DFT results

When wurtzite CdSe (P63mc) (+4.5% shear strain between [0001] and [11-20]) is calculated with r2SCAN, the calculated band gap is 1.0 eV. Experiment gives unstrained CdSe (α, P63mc) a band gap of 1.74 eV (298 K). We ran LDA on Mg8Ag6AlGa (I4/mmm) and found that its density of states within about 0.4 eV of the Fermi level is 0.305 states/eV per atom. We ran PBEsol on scandium vanadium tantalum oxide (ScVTa$_{2}$O$_{8}$) (P2) (-1.5% biaxial strain in the (001) plane) and found that its volume is 11 Å³/atom. We ran MACE-MPA-0 (machine-learned potential) on magnesium iron hydride (Mg$_{2}$FeH$_{6}$) (Fm-3m) (+6.75% shear strain between [110] and [001]) (remark: without LO-TO splitting) and found that its highest zone-center phonon frequency is 1910 cm-1. Experimentally, unstrained Mg2FeH6 (Fm-3m) has a highest zone-centre phonon of 1873 cm⁻¹ (Raman and inelastic neutron scattering). When Zr$_{2}$BAs (Cmcm) is calculated with PET-OMAD-S (machine-learned potential), the formation energy is -0.9 eV/atom. When Sn$_{2}$Hg$_{2}$SeTe$_{3}$ (R-3m) is calculated with HSE06, the density of states within about 0.2 eV of the Fermi level is 0.253 states/eV per atom. When wakefieldite (YVO$_{4}$) (+1% biaxial strain in the (100) plane) is calculated with HSE06, the calculated band gap is 4.5 eV. As measured, unstrained YVO4 (zircon, I41/amd) has a band gap of 3.8 eV (single crystal, optical absorption and reflectance). We ran r2SCAN on Li4OBr2 (I4/mmm) (+2% biaxial strain in the (110) plane, other dimensions held) (remark: doubtful) and found that its hole mass (harmonic mean over directions) is 2.425 m_e.